Calculated properties

At the LDA level, BN (F-43m) (+1% biaxial strain in the (001) plane) shows a mean clamped-ion dielectric constant of 4.560, an isotropically averaged refractive index n(λ → ∞) of 2.135 and a n_e − n_o of -0.014. In the lab, unstrained BN (hexagonal layered (hBN), P63/mmc) shows a size of the birefringence of 0.9 (single crystal, at 250 nm, optically negative, imaging spectroscopic ellipsometry). In the lab, unstrained BN (zincblende, F-43m) shows an electronic permittivity of 4.5 and a refractive index of 2.1.
At the PW91 level, rutile NbO2 shows a DOS within ~0.2 eV of E_F of 0.509 states/eV per atom.
According to PBEsol, GdGaAl2O6 (Cm) has a computed E_gap of 2.87 eV.
At the PBEsol level, HfVTiN3 (P-3m1) (P-3m1 configuration, 0% heteroatomic pairs) shows a cell volume per atom of 9.7 Å³/atom.
According to PBE0@PBE, Ga2AlPAs2 (I-4m2) (uniaxial strain ε = +1.5% along [100]) has a computed E_gap of 2.59 eV.
At the MACE-MPA-0 (machine-learned potential) level, HgInO2 (P63/mmc) (remark: without LO-TO splitting) shows a maximum zone-center phonon frequency (no LO-TO splitting) of 476 cm⁻¹.
According to MACE-MPA-0 (machine-learned potential), wurtzite BP (uniaxial strain ε = -3% along [11-20]) has an energy relative to the unstrained structure of 9.155 meV per atom and a uniaxial tensile stress (negative in compression) of -8.293 GPa.
At the PBEsol level, a two-dimensional structure of Bi2Te2Se shows an E_vac − E_CBM of 4.61 eV.
At the PBEsol level, IrCuAl2 (P63mc) (-2.4% uniaxial strain along [1-100]) shows a cell volume per atom of 14.3 Å³/atom.
According to r2SCAN, CoAgSn8 (C222) has a cell volume per atom of 23.8 Å³/atom.
At the PBE+U level, Na2LiFeF6 (P-3m1) shows a C11 of 48.02 GPa, a C12 of 15.40 GPa, a C13 of 13.30 GPa, a C33 of 118.5 GPa, a C44 of -69.36 GPa and a maximum spin magnetic moment on a single atom of 4.270 μ_B.
According to PBEsol, In4GaAlP6 (Cm) (uniaxial strain ε = +3% along [100]) has a longest P–X distance (X = first-shell neighbor) of 2.548 Å and a strain averaged over the two transverse directions of -0.976 %.
According to MACE-MPA-0 (machine-learned potential), YIn3N4 (R-3m) (on the lattice of YSc3N4) (remark: without LO-TO splitting) has a maximum zone-center phonon frequency (no LO-TO splitting) of 553 cm⁻¹.
At the PBE level, Sc2AlN3 (Cm) (remark: doubtful: it includes the strain energy of another functional's geometry) shows a formation energy per atom of -1.54 eV per atom.
According to LDA, a sheet of MoSTe (on the lattice of HfSTe) has a computed E_gap of 0.00 eV.
According to r2SCAN, a two-dimensional structure of H2CdO2 (under an in-plane biaxial strain of +2%) has an energy relative to the unstrained structure of 3.043 meV per atom and a mean normal membrane stress (tension positive) of 1.341 N/m.
At the SCAN level, Y2MoN2O2 (P-6m2) shows a magnetic moment of 0.16 μB/atom.
At the HSE06@PBE level, a sheet of ZrPtS2Se2 (+1.6% biaxial strain in its plane) shows a computed E_gap of 1.33 eV.
According to PBEsol, NaLiO8Cl2 (Amm2) (-2.4% (100) biaxial strain) has a computed E_gap of 5.51 eV.
According to PBE+D3(BJ), NbMo3S3Se2Te3 (Pm) (+1.5% uniaxial strain along [100]) has an energy relative to the unstrained structure of 1.639 meV per atom and a uniaxial tensile stress (negative in compression) of 1.968 GPa.
According to PBEsol, wurtzite AlSb (P63mc) (+1% biaxial strain in the (11-20) plane) has a computed smallest direct gap of 0.928 eV. Measurements on unstrained AlSb (F-43m) find a smallest direct gap of 2.3 eV.
At the PBEsol level, SrAgSF (P4/nmm) (uniaxial strain ε = -2.4% along [001]) shows a computed smallest direct gap of 1.226 eV.
At the PBE level, KFe2S6 (Fd-3m) (8 GPa) (remark: not the ground state) shows a cell volume per atom of 17.9 Å³/atom.
According to PET-OMat-S (machine-learned potential), TiTaNbCo9 (Amm2) (uniaxial strain ε = -4.5% along [001]) has a cell volume per atom of 11.6 Å³/atom.
At the PBEsol level, Nb2Se5 (Pmmn) (remark: without LO-TO splitting) shows a maximum zone-center phonon frequency (no LO-TO splitting) of 341 cm⁻¹.
At the PET-OMat-S (machine-learned potential) level, CoCuSn2 (Pmn21) shows an isotropic shear modulus μ (Hill approximation) of 31.15 GPa and a Hill-averaged Young's modulus of 84.19 GPa.
According to optB88-vdW, YScAlN3 (C2/m) has a conduction-band effective mass of 0.30 m₀.
According to r2SCAN, SrCu4As2 (R-3m) (-1% (0001) biaxial strain) has a DOS within ~0.2 eV of E_F of 0.219 states/eV per atom, an energy relative to the unstrained structure of 2.448 meV per atom and an average in-plane normal stress (+ tensile, − compressive) of -2.129 GPa.
According to AM05, KMgAs (P63mc) has a cell volume per atom of 33.1 Å³/atom.
At the PBE level, Li2PdP2O7 (Imma) (uniaxial strain ε = +2.25% along [100]) shows a cell volume per atom of 13.1 Å³/atom. Experimentally, unstrained Li2PdP2O7 (Imma) has a volume of 11.42 Å³/atom (diffraction).
According to HSE06@PBE, a two-dimensional structure of MoO3 (under an in-plane biaxial strain of -1%) has a computed smallest direct gap of 4.242 eV.
At the PET-OMat-S+D3(BJ) (machine-learned potential) level, SnH4 (Pban) shows a cell volume per atom of 15.1 Å³/atom.